Computed values

Compound & Symmetry & Case & Method & Mean atomic volume [Å3/atom] & experiment \\
\hline
BiSb$_{3}$Se$_{3}$Te$_{3}$ & R3m, no. 160 & external pressure of 6 GPa & DFT (LDA) & 26 & - \\
Ge$_{5}$Si$_{9}$ & R3m, no. 160 & (0001) biaxial strain, ε = -1.5% & DFT-PBEsol & 20 & - \\
Y3InGa2N6 & P3m1 & - & DFT-PBEsol & 15 & - \\
Sc$_{2}$Hg$_{3}$Sb$_{4}$ & P$\bar{4}$3m, no. 215 & external pressure of 1 GPa & DFT-PBEsol & 30 & - \\
cubic calcium tin oxide & - & - & DFT-PBEsol & 13 & volume = 10.97 Å³/atom (diffraction) \\
Zr2SbN2 & I4/mmm & at 2 GPa & LAK & 18 & - \\
cubic gallium antimonide & - & -1.5% strain applied along the [110] axis & DFT (LDA) & 28 & - \\
GeSi$_{6}$C & Cm, no. 8 & - & vdW-DF-cx & 18 & - \\
mercuric sulfide & P6$_{3}$mc, no. 186 & (0001) biaxial strain, ε = +1.5% & WC & 26 & unstrained HgS (F-43m): volume = 25.05 Å³/atom (diffraction) \\
CuPt-ordered Ga2PAs & R3m & +0.75% biaxial strain in the (0001) plane & GFN1-xTB (tight binding) & 23 & - \\
ZnN2H4Te & P21 & - & DFT-PBEsol & 13 & volume = 13.15 Å³/atom (293 K, diffraction) \\
AgAl3 & Pm-3m & - & optB88-vdW & 17 & - \\
HfZr$_{2}$Nb$_{2}$N$_{5}$ & I4mm, no. 107 & - & DFT-PBEsol & 11 & - \\
cubic PbMoO$_{3}$ & - & external pressure of 6 GPa & r²SCAN+rVV10 & 12 & - \\
H$_{2}$SeO$_{3}$ & P1, no. 1 & external pressure of 2 GPa & r²SCAN+D3(BJ) & 10 & - \\
MgZnO2 & P4/mmm & +1% biaxial strain in the (001) plane & rigid-ion Morse (force field) & 9 & - \\
NaFeSn$_{2}$O$_{6}$ & C2/c, no. 15 & ferromagnetic (001) planes stacked antiferromagnetically & DFT-PBEsol & 14 & - \\
CdSnO$_{2}$ & P4/nmm, no. 129 & external pressure of 6 GPa & DFT-PBEsol & 18 & - \\
ScGaAlInO$_{6}$ & R3, no. 146 & - & SevenNet-0 (machine-learned potential) & 12 & - \\
Cu2ZnO4 & I41/amd & - & MACE-MPA-0 (machine-learned potential) & 12 & - \\
W$_{4}$S$_{3}$Se$_{4}$Te & P3m1, no. 156 & - & optB88-vdW & 21 & - \\
YZn$_{3}$ & Fm$\bar{3}$m, no. 225 & external pressure of 3 GPa & DFT-r2SCAN & 17 & YZn3 (Pnma) at ambient pressure: volume = 18.62 Å³/atom (diffraction) \\
LiRuP & P$\bar{6}$2m, no. 189 & - & DFT-PBEsol & 12 & - \\
HfPtNi2Si4 & Pm & - & PET-OMat-S (machine-learned potential) & 15 & - \\